Simulation summary

According to GW (G₀W₀@PBE), a neutral oxygen vacancy defect (Vac_{O}) (next to 5 Li and 1 Ta) in trilithium tantalate (I-43m) (32 atoms per supercell) has a calculated largest eigenvalue gap in the neighborhood of the Fermi level of 3.176 eV and a calculated HOMO-LUMO energy gap ΔE_HL of 2.710 eV. As measured, undoped Li3TaO4 (alloy, Fm-3m) has a band gap of 4.65 eV. According to HSE06, Co3In2O8 (C2/m) (remark: doubtful) has a calculated band gap E_g of 0.66 eV. At the rMS-RPBEl level, gallium-site silicon (Si_{Ga}) (next to 2 As and 2 P) in ordered GaP0.4As0.4Sb0.2 (C2) (site fraction 1/15) (remark: doubtful: it includes the strain energy of another functional's geometry) shows a substitutional energy of 1.54 eV. According to PBEsol, the (110) facet of NiAlP (F-43m) (thickness t = 7.7 Å) has a calculated band gap E_g of 0.00 eV. At the r2SCAN level, Cs3MnF7 (P4/mbm) shows a length of lattice vector a of 8.333 angstrom and a lattice constant c of 6.240 angstrom. Measurements on it find a = 8.369, c = 6.233 Å (K3SiF7 type). According to PBEsol+D3, Ba2N6BrCl (Pm) has a calculated band gap E_g of 4.16 eV. According to PBEsol, a neutral Rb interstitial in RbTlClBr (P4/mmm) (32-atom cell, from the pure elements) has a formation energy E_f of 0.39 eV. At the r2SCAN level, nitrogen-site phosphorus (P_{N}) in ThCdNAs (R-3m) (site fraction 1/8) shows a length of lattice vector a of 4.251 angstrom, a lattice constant c of 33.09 angstrom, an average distance from the dopant site to its 4 nearest neighbors of 2.695 angstrom and a ΔV/V (per-atom volumes) of 3.073 %.